Formula  Space group  System  Functional  Remark  Result  expt.
monoclinic zinc tin oxide (ZnSnO₂)  Pm  at 8 GPa  PBE  -  volume 13.7 Å³ per atom  -
rhombohedral NbSiC₂  R3m  [11̄00], [112̄0] shear strain component = +6.75%  PET-OMAD-S (machine-learned potential)  -  energy relative to the unstrained cell 19.61 meV/atom; shear stress 7.763 GPa  -
α-Ge₃N₄  -  +2% uniaxial strain parallel to [0001]  PBE  doubtful  hole mass (harmonic mean over directions) 1.496 m_e; energy relative to the unstrained cell 3.997 meV/atom  -
trigonal titanium vanadium iodide (TiVI₆)  P3̄1m  +1% uniaxial strain parallel to [0001]  PBE+D3(BJ)  -  magnetic moment 0.33 μB per atom  -
KLaTi2O6  Fm-3m  -  r2SCAN  -  lowest optical phonon at the zone centre (negative if imaginary) -143.1 cm⁻¹  -
tetragonal Ru₂GeSi  P4/mmm  +2% biaxial strain parallel to (110), zero out-of-plane strain  r2SCAN  -  mean distance to the nearest neighbour 2.567 Å; shortest distance from Ru to its first shell of neighbours 2.549 Å; longest distance from Ru to its first shell of neighbours 3.159 Å  -
cubic MnPtNi₆ intermetallic  Fm3̄m  (111)-plane biaxial strain: -1.2%  PBEsol  -  lattice constant a 7.087 Å; density 11.24 g/cm³; mean distance to the nearest neighbour 2.490 Å; shortest distance from Pt to its first shell of neighbours 2.490 Å; longest distance from Pt to its first shell of neighbours 2.522 Å; strain normal to the (111) plane 0.697 %  -
hexagonal tungsten molybdenum sulfide (WMoS₄)  P6̄m2  +1.2% uniaxial strain parallel to [112̄0]  GFN1-xTB (tight binding)  -  calculated smallest direct gap 1.072 eV  unstrained WMoS4 (alloy, P63/mmc): smallest direct gap = 1.85 eV (photoluminescence)
rhombohedral gold aluminum iodide (AuAlI₄)  R3̄m  -  r2SCAN  -  density of states within about 0.2 eV of the Fermi level 0.874 states/eV per atom  -
HfTiN2  P-6m2  -2% biaxial strain in the (11-20) plane  PBEsol  -  lattice constant a 2.993 Å; lattice constant c 5.117 Å; density 10.48 g/cm³; mean distance to the nearest neighbour 2.121 Å; shortest distance from Hf to its first shell of neighbours 2.176 Å; longest distance from Hf to its first shell of neighbours 2.201 Å  -
beta-quartz GeO2  P6222  -  B3LYP  -  calculated smallest direct gap 5.546 eV  GeO2 (rutile, P42/mnm): band gap = 4.68 eV (10 K, optical absorption)
orthorhombic MnCoPdNi intermetallic  Pmmm  (001)-plane biaxial strain: -1%  PBEsol  -  longest distance from Co to its first shell of neighbours 2.578 Å; strain normal to the (001) plane 0.941 %  -
monoclinic In₂TiAlSbAs₃  Cm  -  MACE-MPA-0 (machine-learned potential)  -  formation energy -0.18 eV per atom  -
rhombohedral Pb₄MgSe₃Te₂  R3m  -  GFN1-xTB (tight binding)  -  volume 26.4 Å³ per atom  -
trigonal TaZrCN  P3m1  -  PBEsol  -  density 10.58 g/cm³; mean distance to the nearest neighbour 2.254 Å; lattice constant a 3.061 Å; lattice constant c 5.770 Å; mean distance from the Zr site to its 6 nearest neighbours 2.329 Å  -
AgCrP₂Se₆  -  two-dimensional structure  WC  -  magnetic moment 0.30 μB per atom  -